DFT results

compound	symmetry	system	experimental value	functional	remark	result
HfMoS₄ (hafnium molybdenum sulfide)	No. 187	-	-	revTPSS	doubtful: it includes the strain energy of another functional's geometry	formation energy -1.06 eV per atom
Ge5S3Te2	I4/mmm	-	-	DFT-LDA	-	mean atomic volume 21.5 Å3/atom
TiCo₃ intermetallic	No. 139	-	-	GGA-PBEsol	-	net magnetic moment μ 0.77 μ_B/atom
B₄N₃As	No. 25	-	-	PBE+D3(BJ)	-	formation energy -0.22 eV per atom
cubic LaAlO₃	No. 221	ε_[111] = +3%, uniaxial	-	PET-OMAD-S (machine-learned potential)	-	lowest zone-centre optic mode frequency (negative when imaginary) -48.07 cm^-1
Ge₃C	No. 156	+3% shear, axes [1-100] and [0001]	-	GGA-PBEsol	-	DOS near E_F (about ±0.2 eV) 0.194 states/eV per atom; total energy per atom referenced to zero strain 2.446 meV atom⁻¹; shear stress σ_s 1.528 GPa
CaZn₃O₄ (calcium zinc oxide)	No. 6	-	-	GGA-PBE	without LO-TO splitting	top zone-centre optical mode 539 cm^-1
Bi₂InGaO₆ (bismuth indium gallium oxide)	No. 164	-	-	GGA-PBEsol	-	calculated density 7.841 g/cm³; mean nearest-neighbor separation 2.216 angstrom; cell parameter a 3.610 angstrom; cell parameter along the c axis 13.11 angstrom; average distance from the Bi site to its 5 nearest neighbors 2.251 angstrom
Au₄Ag intermetallic	No. 12	+1.5% [010] uniaxial strain, lateral dimensions fixed	-	GGA-PBEsol	-	mean nearest-neighbor separation 2.866 angstrom; shortest center-to-vertex distance in the Au coordination polyhedron 2.860 angstrom; largest Au–ligand distance in the first coordination shell 2.930 angstrom
NbS₂ (niobium sulfide)	-	two-dimensional (2D) nanosheet	-	MACE-MPA-0 (machine-learned potential)	-	average in-plane Young's modulus of the sheet 81.38 N/m
Rb₂PtC₂ (rubidium platinum carbide)	No. 164	-	highest zone-centre phonon 1833 cm⁻¹ (powder, Raman)	GGA-PBE	without LO-TO splitting	top zone-centre optical mode 1777 cm^-1
ZrSnS4	P-3m1	-	-	HSE	-	calculated energy band gap 1.57 eV